At the r2SCAN level, LiCu6Ge in P-6m2 (on the lattice of PdCu6Ge) shows a D(E) averaged from about 0.2 eV below to about 0.2 eV above EF of 0.275 states/eV per atom.
At the LDA level, LuZrTi₂P₂ in I4mm (+1.5% (001) biaxial strain) shows a D(E) averaged from about 0.2 eV below to about 0.2 eV above EF of 0.753 states/eV per atom, a strain energy Es of 6.627 meV atom⁻¹ and a mean in-plane stress σ∥ (positive = tensile) of 4.329 GPa.
At the r2SCAN level, BaMgAu in P-6m2 shows a D(E) averaged from about 0.2 eV below to about 0.2 eV above EF of 0.659 states/eV per atom, a mean magnitude of the group velocity on the Fermi surface of 5.006 10⁵ m/s, an orientationally averaged unscreened plasma frequency of 4.159 eV, an in-plane Drude plasma frequency of 4.505 eV, a free-carrier plasma energy in the c direction of 3.362 eV and a ρ0λ averaged over transport directions of 18.63 10⁻¹⁶ Ω m².
In the lab, unstrained Sr2Cr3As2O2 (I4/mmm) shows an ordered moment of 2.68 μB (for Cr, neutron powder diffraction). At the HSE06 level, Sr₂Cr₃As₂O₂ in I-4m2 (-3% (001) biaxial strain) shows a D(E) averaged from about 0.2 eV below to about 0.2 eV above EF of 0.232 states/eV per atom, a DOS spin polarization near EF of 30.66 %, a largest single-site spin moment (m_max) of 3.553 Bohr magnetons, a strain energy Es of 17.86 meV atom⁻¹ and a mean in-plane stress σ∥ (positive = tensile) of -5.460 GPa.
According to r2SCAN, zirconium monocarbide (ZrC) in P6/mmm has a D(E) averaged from about 0.2 eV below to about 0.2 eV above EF of 0.448 states/eV per atom, an orientationally averaged unscreened plasma frequency of 4.849 eV, an in-plane Drude plasma frequency of 5.016 eV, a free-carrier plasma energy in the c direction of 4.496 eV, a ρ0λ averaged over transport directions of 12.31 10⁻¹⁶ Ω m² and an in-plane ρλ product of 11.82 10⁻¹⁶ Ω m².
At the HISS+SOC level, LiCaRuGa₃ in R3m (+1.5% (0001) biaxial strain) shows a D(E) averaged from about 0.2 eV below to about 0.2 eV above EF of 0.402 states/eV per atom, a strain energy Es of 3.597 meV atom⁻¹ and a mean in-plane stress σ∥ (positive = tensile) of 2.107 GPa.
According to PBEsol, Zr2W in C2/m (on the lattice of Ti2W) has a D(E) averaged from about 0.2 eV below to about 0.2 eV above EF of 1.114 states/eV per atom.
According to r2SCAN, Ni₃Si₂ in R-3m has a D(E) averaged from about 0.2 eV below to about 0.2 eV above EF of 0.527 states/eV per atom.
At the SCAN+rVV10 level, B2 VRu in Pm-3m (-2% biaxial strain in the (111) plane) shows a D(E) averaged from about 0.2 eV below to about 0.2 eV above EF of 1.410 states/eV per atom, a mean magnitude of the group velocity on the Fermi surface of 3.378 10⁵ m/s, a strain energy Es of 11.89 meV atom⁻¹ and a mean in-plane stress σ∥ (positive = tensile) of -8.253 GPa.
At the HSE06 level, WNi2Cu in P4/mmm shows a D(E) averaged from about 0.2 eV below to about 0.2 eV above EF of 0.350 states/eV per atom and a mean magnitude of the group velocity on the Fermi surface of 6.478 10⁵ m/s.
At the LDA level, CaPt₂BP in I4mm shows a D(E) averaged from about 0.2 eV below to about 0.2 eV above EF of 0.442 states/eV per atom.
As measured, Co4N (Pm-3m) has an ordered moment of 1.43 μB (film, for Co, 300 K, XMCD). At the r2SCAN+rVV10 level, antiperovskite tetracobalt nitride (+3% (111) biaxial strain) shows a D(E) averaged from about 0.2 eV below to about 0.2 eV above EF of 0.872 states/eV per atom, a DOS spin polarization near EF of -77.66 %, a largest single-site spin moment (m_max) of 2.113 Bohr magnetons, a strain energy Es of 17.20 meV atom⁻¹ and a mean in-plane stress σ∥ (positive = tensile) of 9.393 GPa.
According to WC, Si₅C₃ in R3m (uniaxial strain ∥ [0001]: -2%) has a D(E) averaged from about 0.2 eV below to about 0.2 eV above EF of 0.151 states/eV per atom.
According to r2SCAN, MnNiIrSn in Pmmm has a D(E) averaged from about 0.2 eV below to about 0.2 eV above EF of 0.376 states/eV per atom, a mean magnitude of the group velocity on the Fermi surface of 5.412 10⁵ m/s, a DOS spin polarization near EF of -8.12 % and a largest single-site spin moment (m_max) of 3.951 Bohr magnetons.
According to OFR2, YAgSi in P-6m2 has a D(E) averaged from about 0.2 eV below to about 0.2 eV above EF of 0.477 states/eV per atom and a mean magnitude of the group velocity on the Fermi surface of 5.748 10⁵ m/s.
According to r2SCAN, ZrAlSe in P4/nmm has a D(E) averaged from about 0.2 eV below to about 0.2 eV above EF of 0.457 states/eV per atom, an orientationally averaged unscreened plasma frequency of 4.208 eV, an in-plane Drude plasma frequency of 5.045 eV, a free-carrier plasma energy in the c direction of 1.484 eV, a ρ0λ averaged over transport directions of 18.74 10⁻¹⁶ Ω m² and an in-plane ρλ product of 13.83 10⁻¹⁶ Ω m².
According to r2SCAN+rVV10, TiNi2 in Cmcm (+1% uniaxial strain along [010]) (remark: doubtful: the average over energy may be far from the value at the Fermi level itself, and can even change the other way) has a D(E) averaged from about 0.2 eV below to about 0.2 eV above EF of 0.849 states/eV per atom.
At the MGGAC level, Ta4Nb4MnFe in Cmmm shows a D(E) averaged from about 0.2 eV below to about 0.2 eV above EF of 0.655 states/eV per atom.
At the TPSS level, Al₃N₂Sb in P3m1 shows a D(E) averaged from about 0.2 eV below to about 0.2 eV above EF of 0.199 states/eV per atom.
At the HSE06 level, iridium(IV) sulfide (IrS₂) in P4₂/mnm shows a D(E) averaged from about 0.2 eV below to about 0.2 eV above EF of 0.711 states/eV per atom.
At the r2SCAN+SOC level, Ti₂NbAl₃ in Cmmm shows a D(E) averaged from about 0.2 eV below to about 0.2 eV above EF of 0.613 states/eV per atom.
At the AM05 level, HfFeNiSi₂ in I-4m2 (uniaxial strain ∥ [001]: -2.4%) shows a D(E) averaged from about 0.2 eV below to about 0.2 eV above EF of 0.615 states/eV per atom, a strain energy Es of 6.010 meV atom⁻¹ and a longitudinal stress in uniaxial tension (+) or compression (−) of -5.859 GPa.
At the rev-vdW-DF2 level, MoRu₂ in I4/mmm shows a D(E) averaged from about 0.2 eV below to about 0.2 eV above EF of 1.267 states/eV per atom and a mean magnitude of the group velocity on the Fermi surface of 4.381 10⁵ m/s.
According to r2SCAN, Zn₂Al in Fm-3m has a D(E) averaged from about 0.2 eV below to about 0.2 eV above EF of 0.312 states/eV per atom, a mean magnitude of the group velocity on the Fermi surface of 12.82 10⁵ m/s, an orientationally averaged unscreened plasma frequency of 8.899 eV and a ρ0λ averaged over transport directions of 8.244 10⁻¹⁶ Ω m².
At the r2SCAN level, Sc₂HfVO in P4/mmm (remark: not the ground state) shows a D(E) averaged from about 0.2 eV below to about 0.2 eV above EF of 0.748 states/eV per atom, a DOS spin polarization near EF of -4.63 % and a largest single-site spin moment (m_max) of 2.272 Bohr magnetons.
At the PBEsol level, α-ThSi2-type lanthanum digermanide shows a D(E) averaged from about 0.2 eV below to about 0.2 eV above EF of 0.389 states/eV per atom.
At the optB86b-vdW level, Zr2Ga in I4/mcm shows a D(E) averaged from about 0.2 eV below to about 0.2 eV above EF of 1.024 states/eV per atom.
According to r2SCAN-L, HfNbSe2Te2 in P-3m1 (on the lattice of HfTiSe2Te2) has a D(E) averaged from about 0.2 eV below to about 0.2 eV above EF of 0.571 states/eV per atom.
According to r2SCAN, CuAl₇ in P-1 has a D(E) averaged from about 0.2 eV below to about 0.2 eV above EF of 0.333 states/eV per atom.
According to HSE06, NiCuTe in F-43m (-1% (001) biaxial strain) has a D(E) averaged from about 0.2 eV below to about 0.2 eV above EF of 0.388 states/eV per atom, a mean magnitude of the group velocity on the Fermi surface of 7.930 10⁵ m/s, a strain energy Es of 0.594 meV atom⁻¹ and a mean in-plane stress σ∥ (positive = tensile) of -0.669 GPa.
According to SOGGA, MgNi₂In in P4/mmm has a D(E) averaged from about 0.2 eV below to about 0.2 eV above EF of 0.590 states/eV per atom, a mean magnitude of the group velocity on the Fermi surface of 4.913 10⁵ m/s, an orientationally averaged unscreened plasma frequency of 6.088 eV, an in-plane Drude plasma frequency of 5.921 eV, a free-carrier plasma energy in the c direction of 6.409 eV and a ρ0λ averaged over transport directions of 8.062 10⁻¹⁶ Ω m².
According to HSE06, Al₂In in Pmmn (fixed Mg₂In cell) has a D(E) averaged from about 0.2 eV below to about 0.2 eV above EF of 0.470 states/eV per atom.